According to DFT (PBEsol), scheelite ZrGeO₄ (at 10 GPa) has a volume of 10 Å³ per atom. In the lab, ZrGeO4 (I41/a) at ambient pressure shows a volume of 10.41 Å³/atom (diffraction).
According to MS2, C15 NbCr₂ (#227) has a volume of 14 Å³ per atom. As measured, it has a volume of 14.13 Å³/atom (diffraction).